Calculated properties

Q: What does GGA-PBEsol give for Cd4SSe3 [#115]?
A: The Hill shear modulus is 15.78 GPa, the Young's modulus (Voigt–Reuss–Hill average) is 43.17 GPa, the elastic tensor component C11 is 81.19 GPa, the elastic tensor component C12 is 34.46 GPa and the elastic tensor component C13 is 48.53 GPa.

Q: What does DFT-LDA give for Pb5S2Se3 [#166]?
A: The formation energy is -0.55 eV per atom.

Q: What does optB86b-vdW give for Al5Ni [#12]?
A: The theoretical Eg is 0.00 eV.

Q: What does HSE06 hybrid DFT give for Sc2CuLiSe4 [#121]?
A: The theoretical Eg is 2.63 eV.

Q: What does PET-MAD-S 1.6+D3(BJ) (machine-learned potential) give for In4Se3S [#160] (external pressure of 1 GPa) (remark: without LO-TO splitting)?
A: The highest optical phonon frequency at Γ is 281 1/cm.

Q: What does PET-OMat-S+D3(BJ) (machine-learned potential) give for TcBa2H7 [#8] (+6.75% shear, axes [001] and [010])?
A: The wavenumber of the lowest-lying optical phonon at the Brillouin zone centre (negative if imaginary) is 68.96 1/cm.

Q: What does DFT-LDA give for GaKGeS4 [#82] (lattice fixed to that of KGaSnS4) (remark: without LO-TO splitting)?
A: The highest optical phonon frequency at Γ is 374 1/cm.

Q: What does DD-r2SCANH give for ZnBaS2O8 [#148]?
A: The theoretical Eg is 9.63 eV.

Q: What does GGA-PBEsol give for GaLaLi2O4 [#121]?
A: The formation energy is -2.47 eV per atom.

Q: What does HSE06+D3(BJ) give for Hf3Se4Te2 [#12] (-1.5% (100) biaxial strain)?
A: The volume per atom is 25.0 Å³ per atom.

Q: What does revTPSS give for AlGaN2 [#129] (+1.6% (001) biaxial strain)?
A: The volume per atom is 9.1 Å³ per atom.

Q: What does TASK give for CuAu-type GaInP2 (uniaxial strain ε = +1% along [001])?
A: The theoretical smallest direct gap is 2.033 eV.
When unstrained Ga0.5In0.5P (alloy, F-43m) is measured, the band gap is 1.9 eV (298 K, direct, random alloy (disordered Ga/In)).

Task: estimate the PET-OMAD-S+D3(BJ) (machine-learned potential) result for AlGa2In2Sb5 [#44] (remark: without LO-TO splitting).
Answer: highest optical phonon frequency at Γ 324 1/cm

Q: What does DFT-LDA give for Ti10PbSi [C2/m]?
A: The N(E) within ~0.4 eV of EF is 1.327 states/eV per atom.

Task: estimate the r2SCAN meta-GGA result for Al5CoHf [#123].
Answer: electrical resistivity at 300 K 10.2 uOhm cm

Task: estimate the r2SCAN meta-GGA result for BiSrKI6 [#149] (lattice fixed to that of KCaBiI6).
Answer: average high-frequency dielectric constant 3.828, orientationally averaged refractive index in the long-wavelength limit 1.956 and optical birefringence (extraordinary minus ordinary) -0.077

Q: What does GGA-PBEsol give for tetragonal diiron boride?
A: The N(E) within ~0.2 eV of EF is 0.840 states/eV per atom, the spin polarisation of the electronic states near the Fermi level is -9.64 % and the largest on-site spin moment is 1.690 μ_B.
Experimentally, Fe2B (I4/mcm) has an ordered moment of 1.9 μB (tetragonal CuAl2-type, for Fe).

Task: estimate the HSE06 hybrid DFT result for cubic perovskite YbCsCl3 [#221].
Answer: volume per atom 33.1 Å³ per atom

Task: estimate the PET-MAD-S 1.6 (machine-learned potential) result for NiCuIn4 [P4/mmm] (remark: without LO-TO splitting).
Answer: highest optical phonon frequency at Γ 181 1/cm

Task: estimate the GGA-PBEsol result for BiTaLi2O6 [#146] (+1% (0001) biaxial strain) (remark: without LO-TO splitting).
Answer: highest optical phonon frequency at Γ 764 1/cm

Q: What does GGA-PBEsol give for ZnPdMg [#38]?
A: The formation energy is -0.49 eV per atom.

Task: estimate the MS1 result for Co3Pt2 [#166] (remark: doubtful: it includes the strain energy of another functional's geometry).
Answer: formation energy -0.15 eV per atom

Task: estimate the DFT-LDA result for LiO [P42/mnm] (at 10 GPa).
Answer: theoretical smallest direct gap 3.419 eV
When LiO (P63/mmc) at ambient pressure is measured, the optical gap is 3.0 eV (powder, 295 K, UV/Vis diffuse reflectance).

Q: What does r2SCAN-L give for Al2Ni3ZnTi2 [#115]?
A: The N(E) within ~0.2 eV of EF is 0.565 states/eV per atom.

Q: What does optPBE-vdW give for AlCo3V2 [#123]?
A: The N(E) within ~0.4 eV of EF is 0.940 states/eV per atom, the spin polarisation of the electronic states near the Fermi level is 45.16 % and the largest on-site spin moment is 1.266 μ_B.

Task: estimate the BEEF-vdW result for VMoO5 [P4/n] (remark: doubtful: it relaxed to a cell whose proportions differ from the given one's by over 8%).
Answer: volume per atom 15.2 Å³ per atom
Experiment gives it a volume of 13.30 Å³/atom (diffraction).

Q: What does HSE06 hybrid DFT give for Cs2H2S [#15]?
A: The theoretical Eg is 3.64 eV.

Task: estimate the AM05 result for TiLuN2 [#166].
Answer: volume per atom 11.0 Å³ per atom

Task: estimate the HSE12 result for Zn2Pd2Ca [#139] (remark: without LO-TO splitting).
Answer: highest optical phonon frequency at Γ 182 1/cm

Task: estimate the GGA-PBEsol result for CdBeGe2As4 [#82].
Answer: elastic tensor component C13 49.56 GPa, elastic tensor component C33 103.9 GPa, elastic tensor component C44 49.15 GPa, Poisson's ratio (Hill) 0.261, longitudinal sound velocity vl (polycrystalline) 4.730 km s⁻¹ and speed of sound (shear waves, polycrystal) 2.690 km s⁻¹

Task: estimate the GGA-PBEsol result for ZrTi2HfN4 [#156] (lattice fixed to that of HfTi2MoN4).
Answer: phonon-limited in-plane resistivity ρab at 300 K 28.55 uOhm cm, phonon-limited electrical resistivity ρc at 300 K 10.13 uOhm cm, electron-phonon mass enhancement parameter λ 0.383 and mean free path le of conduction electrons at 300 K 7.457 nm

Task: estimate the DFT-LDA result for Zn3Hg2MgSe6 [#156].
Answer: volume per atom 24.4 Å³ per atom